crystal  symmetry  system  functional  remark  top zone-centre optical mode [1/cm]  observed
MoTe4Br  -  isolated sheet  r²SCAN  without LO-TO splitting  279  -
L10 PdPt  -  -  revPBE  without LO-TO splitting  202  -
ZrTi2N3  I4/mmm  under biaxial strain of -2% in the (001) plane  GGA-PBEsol  without LO-TO splitting  662  -
LaLuCO  R3m  +3% strain along [0001], no Poisson relaxation  SevenNet-0 (machine-learned potential)  without LO-TO splitting  498  -
PtS2 (platinum disulfide)  P-3m1  uniaxial [11-20] strain of -0.5%  GFN1-xTB (tight binding)  without LO-TO splitting  334  PtS2 (P-3m1): highest zone-centre phonon = 343 cm⁻¹ (film, Raman)
NaLiAsPN4  I-4  -  PET-OMAD-S (machine-learned potential)  without LO-TO splitting  932  -
ordered Cd0.5Zn0.5Se  R3m  under biaxial strain of -1% in the (0001) plane  PET-OMAD-S+D3(BJ) (machine-learned potential)  without LO-TO splitting  224  -
ordered Si0.5Ge0.5  P-6m2  under biaxial strain of -1% in the (10-10) plane  GFN1-xTB (tight binding)  without LO-TO splitting  394  Si0.5Ge0.5 (diamond-type random alloy, Fd-3m): highest zone-centre phonon = 490 cm⁻¹ (film, 300 K, Raman scattering)
Ta2ReMoP4  P3m1  -  PET-OMat-S (machine-learned potential)  without LO-TO splitting  451  -
MoCoSi  F-43m  -  r²SCAN  without LO-TO splitting  323  -
SrO (strontium oxide)  P4/nmm  -  rev-vdW-DF2  without LO-TO splitting  375  SrO (Fm-3m): highest zone-centre phonon = 227 cm⁻¹ (infrared dielectric response)
SnSSe  -  isolated sheet, strained +3% along both in-plane axes  GGA-PBEsol  without LO-TO splitting  306  -